DFT results

Calculations on rhombohedral InGa4PAs4 (R3m) with HSE06 hybrid DFT yield a calculated energy band gap of 0.87 eV.
In the lab, bulk GaTaO4 (P2/c) shows a band gap of 4.61 eV (powder, diffuse reflectance). With HSE06 hybrid DFT, we obtain for the (010) surface of orthorhombic gallium orthotantalate (GaTaO4) (Pna2_1) (thickness t = 4.6 Å) a calculated energy band gap of 5.06 eV.
As measured, CaSe (Fm-3m) has a band gap of 3.85 eV. With v2-sregTM, we obtain for hexagonal calcium monoselenide (CaSe) (P6_3/mmc) a calculated energy band gap of 1.74 eV.
With HSE06 hybrid DFT, we obtain for monoclinic InSbTe2 (P2_1/m) a calculated energy band gap of 0.00 eV.
Calculations on a monoclinic Sr5Sn2(001) slab (C2/c) (thickness t = 4.2 Å) with DFT (PBEsol) yield a calculated energy band gap of 0.30 eV.
With WC, we obtain for a triclinic H2InPO5(001) slab (P-1) (thickness t = 13.0 Å) a calculated energy band gap of 3.14 eV.
With HSE06 hybrid DFT, we obtain for a hexagonal IrCo5(10-10) slab (P-62m) (thickness t = 11.3 Å) a calculated energy band gap of 0.00 eV.
With vdW-DF3-opt1, we obtain for Cu2SiSe4 (I-42m) a calculated energy band gap of 0.00 eV.
With HSE06 hybrid DFT, we obtain for orthorhombic Sc2AgAuSn2S8 (Imm2) a calculated energy band gap of 0.85 eV.
Calculations on a monoclinic AuAsTe(010) slab (Cm) (thickness t = 8.0 Å) with HSE03+SOC yield a calculated energy band gap of 0.00 eV.
Calculations on Si3GeC4 (Cm) with r2SCAN meta-GGA yield a calculated energy band gap of 2.39 eV.
With r2SCAN meta-GGA, we obtain for the (010) surface of Ca2PdAu (P21/m) (6.7 Å film) a calculated energy band gap of 0.00 eV.
Calculations on a tetragonal TiRu4Ge3(100) slab (I4/mmm) (thickness t = 10.6 Å) with DFT (PBEsol) yield a calculated energy band gap of 0.00 eV.
With r2SCAN meta-GGA, we obtain for tetragonal Zr2Sn2FeNi (P42_12) a calculated energy band gap of 0.00 eV.
With DFT (PBEsol), we obtain for a rhombohedral CoPt2Cu2(11-20) slab (R3m) (thickness t = 5.3 Å) a calculated energy band gap of 0.00 eV.
In the lab, PbI2 (R-3m) shows a band gap of 2.8 eV (film, 2 layers, scanning tunnelling spectroscopy). With HSE06 hybrid DFT, we obtain for a freestanding sheet of trigonal plumbous iodide (PbI2) (P3m1) (1L) a calculated energy band gap of 3.30 eV.